compound; space group; measured; method; V/N [A^3/atom]
LuAgTe2; R-3m, no. 166; -; r²SCAN+rVV10; 28
Ba2ZrTiO6; Fm-3m; -; r²SCAN; 14
Li2LaIrH8; P-3, no. 147; -; r²SCAN; 9
half-Heusler TiIrAs; F-43m; -; r²SCAN+rVV10; 17
KNaTiO3; C2/c, no. 15; -; r²SCAN; 14
half-Heusler NbRuSb; -; -; r²SCAN; 19
Gd2Pt; Pnma, no. 62; volume = 25.52 Å³/atom (diffraction); r²SCAN; 26
Pt5Sn; P63/mcm, no. 193; -; r²SCAN; 16